{"formula": "Ca(OH)2", "sg": "P-3m1", "xc": "vdW-DF-cx", "second-order elastic constant C33 [GPa]": 46.5, "second-order elastic constant C44 [GPa]": 12.8, "second-order elastic constant C66 [GPa]": 36.4, "measured": "C33 33.6 GPa (portlandite, single crystal, Brillouin spectroscopy), C44 12 GPa (single crystal, Brillouin scattering), C66 35 GPa (portlandite, single crystal, Brillouin spectroscopy)"}
{"formula": "B1 LaTe", "xc": "B3LYP", "second-order elastic constant C33 [GPa]": 127, "second-order elastic constant C44 [GPa]": 8.2, "second-order elastic constant C66 [GPa]": 8.2}
{"formula": "InZr2C MAX phase", "sg": "#194", "xc": "SCAN", "second-order elastic constant C33 [GPa]": 234, "second-order elastic constant C44 [GPa]": 79.1, "second-order elastic constant C66 [GPa]": 99.6}
{"formula": "rhombohedral B4C", "sg": "#166", "xc": "HSE06", "second-order elastic constant C33 [GPa]": 555, "second-order elastic constant C44 [GPa]": 157, "second-order elastic constant C66 [GPa]": 206}
{"formula": "orthorhombic AlSmO3", "xc": "LAK", "second-order elastic constant C33 [GPa]": 408, "second-order elastic constant C44 [GPa]": 151, "second-order elastic constant C66 [GPa]": 149}
{"formula": "rhombohedral Sb2Te3", "sg": "#166", "xc": "r2SCANh", "second-order elastic constant C33 [GPa]": 18.1, "second-order elastic constant C44 [GPa]": 6.9, "second-order elastic constant C66 [GPa]": 25.9}
{"formula": "NdScO3", "sg": "Pnma", "xc": "r2SCAN+D3", "second-order elastic constant C33 [GPa]": 297, "second-order elastic constant C44 [GPa]": 91.4, "second-order elastic constant C66 [GPa]": 108}
{"formula": "V2AlC MAX phase", "sg": "P63/mmc", "xc": "RPBE", "second-order elastic constant C33 [GPa]": 309, "second-order elastic constant C44 [GPa]": 142, "second-order elastic constant C66 [GPa]": 128}
{"formula": "O'3-NiNaO2", "xc": "r2SCAN0", "second-order elastic constant C33 [GPa]": 238, "second-order elastic constant C44 [GPa]": 77.7, "second-order elastic constant C66 [GPa]": 103}
{"formula": "zircon-type HoPO4", "xc": "revPBE+D3", "second-order elastic constant C33 [GPa]": 358, "second-order elastic constant C44 [GPa]": 76.3, "second-order elastic constant C66 [GPa]": 17.2}
{"formula": "cubic BaTiO3", "sg": "Pm-3m", "xc": "r2SCANh", "second-order elastic constant C33 [GPa]": 326, "second-order elastic constant C44 [GPa]": 139, "second-order elastic constant C66 [GPa]": 139, "measured": "C44 119 GPa (cubic)"}
{"formula": "zinc-blende GaSb", "xc": "HSE06+D3", "second-order elastic constant C33 [GPa]": 94.8, "second-order elastic constant C44 [GPa]": 48.5, "second-order elastic constant C66 [GPa]": 48.5, "measured": "C44 44.8 GPa (single crystal, 298 K, adiabatic)"}
{"formula": "L12 Cu3Au", "sg": "Pm-3m", "xc": "rVV10", "second-order elastic constant C33 [GPa]": 169, "second-order elastic constant C44 [GPa]": 61.8, "second-order elastic constant C66 [GPa]": 61.8, "measured": "C44 66.3 GPa (single crystal)"}
{"formula": "wurtzite CdSe", "xc": "r2SCAN", "second-order elastic constant C33 [GPa]": 81.3, "second-order elastic constant C44 [GPa]": 12.9, "second-order elastic constant C66 [GPa]": 14.3, "measured": "C33 83.6 GPa (hexagonal, single crystal, constant electric field), C44 13.15 GPa (wurtzite, single crystal, 298 K, adiabatic), C66 14.3 GPa"}
{"formula": "skutterudite IrAs3", "xc": "OFR2", "second-order elastic constant C33 [GPa]": 286, "second-order elastic constant C44 [GPa]": 87.5, "second-order elastic constant C66 [GPa]": 87.5}
{"formula": "bcc Li", "xc": "r2SCAN+D4", "second-order elastic constant C33 [GPa]": 14.3, "second-order elastic constant C44 [GPa]": 11.1, "second-order elastic constant C66 [GPa]": 11.1, "measured": "C44 8.8 GPa (300 K)"}
{"formula": "TiBaSi3O9", "sg": "#188", "xc": "vdW-DF3-opt2", "second-order elastic constant C33 [GPa]": 212, "second-order elastic constant C44 [GPa]": 54.9, "second-order elastic constant C66 [GPa]": 59.4}
{"formula": "SnCaO3", "sg": "#62", "xc": "r2SCAN0", "second-order elastic constant C33 [GPa]": 290, "second-order elastic constant C44 [GPa]": 89.2, "second-order elastic constant C66 [GPa]": 108}
{"formula": "jacobsite (Fe2MnO4)", "xc": "HSE06", "second-order elastic constant C33 [GPa]": 234, "second-order elastic constant C44 [GPa]": 89.3, "second-order elastic constant C66 [GPa]": 89.3}
{"formula": "pyrope (Al2Mg3Si3O12)", "xc": "HSE06", "second-order elastic constant C33 [GPa]": 295, "second-order elastic constant C44 [GPa]": 88.8, "second-order elastic constant C66 [GPa]": 88.8, "measured": "C44 91.6 GPa (pyrope, garnet, single crystal, 298 K)"}
{"formula": "K2MgC2O6", "sg": "#166", "xc": "HSE06", "second-order elastic constant C33 [GPa]": 54.9, "second-order elastic constant C44 [GPa]": 13.3, "second-order elastic constant C66 [GPa]": 55.0}
{"formula": "α-Al2O3", "sg": "R-3c", "xc": "vdW-DF3-opt2", "second-order elastic constant C33 [GPa]": 467, "second-order elastic constant C44 [GPa]": 142, "second-order elastic constant C66 [GPa]": 158, "measured": "C33 497 GPa (sapphire, 293 K), C44 148 GPa (α (corundum), single crystal), C66 168 GPa (corundum, single crystal, adiabatic)"}
{"formula": "Ni2YB2C", "sg": "#139", "xc": "vdW-DF3-opt2", "second-order elastic constant C33 [GPa]": 275, "second-order elastic constant C44 [GPa]": 62.8, "second-order elastic constant C66 [GPa]": 131, "measured": "C33 261 GPa (single crystal, 300 K, resonant ultrasound spectroscopy), C44 67 GPa (single crystal, 300 K, ultrasonic time of flight), C66 142 GPa (single crystal, 300 K, resonant ultrasound spectroscopy)"}
{"formula": "BiPdEr", "sg": "#216", "xc": "PBEsol", "second-order elastic constant C33 [GPa]": 147, "second-order elastic constant C44 [GPa]": 45.1, "second-order elastic constant C66 [GPa]": 45.1}
{"formula": "Bi12TiO20", "sg": "I23", "xc": "HSEsol", "second-order elastic constant C33 [GPa]": 135, "second-order elastic constant C44 [GPa]": 25.4, "second-order elastic constant C66 [GPa]": 25.4, "measured": "C44 25 GPa (295 K, piezoelectric resonance)"}
{"formula": "C", "sg": "#227", "xc": "r2SCAN+D4", "second-order elastic constant C33 [GPa]": 1120, "second-order elastic constant C44 [GPa]": 593, "second-order elastic constant C66 [GPa]": 593, "measured": "C44 576 GPa (diamond, single crystal, 298 K, adiabatic)"}
{"formula": "Ta", "sg": "Im-3m", "xc": "AM05", "second-order elastic constant C33 [GPa]": 283, "second-order elastic constant C44 [GPa]": 79.1, "second-order elastic constant C66 [GPa]": 79.1, "measured": "C44 82 GPa (bcc)"}
{"formula": "ZnBi2B2O7", "sg": "#32", "xc": "vdW-DF3-opt2", "second-order elastic constant C33 [GPa]": 172, "second-order elastic constant C44 [GPa]": 56.7, "second-order elastic constant C66 [GPa]": 45.6}
{"formula": "SrGeO3", "sg": "#221", "xc": "revPBE", "second-order elastic constant C33 [GPa]": 256, "second-order elastic constant C44 [GPa]": 132, "second-order elastic constant C66 [GPa]": 132}
{"formula": "KF", "sg": "#225", "xc": "BLYP", "second-order elastic constant C33 [GPa]": 56.8, "second-order elastic constant C44 [GPa]": 14.2, "second-order elastic constant C66 [GPa]": 14.2, "measured": "C44 12.5 GPa (single crystal, 300 K)"}
{"formula": "α-MoSi2", "sg": "I4/mmm", "xc": "revTPSS", "second-order elastic constant C33 [GPa]": 538, "second-order elastic constant C44 [GPa]": 212, "second-order elastic constant C66 [GPa]": 210, "measured": "C33 514.5 GPa, C44 204.2 GPa, C66 193.6 GPa"}
{"formula": "MgCu2-type Al2Ce", "xc": "revPBE", "second-order elastic constant C33 [GPa]": 148, "second-order elastic constant C44 [GPa]": 43.0, "second-order elastic constant C66 [GPa]": 43.0}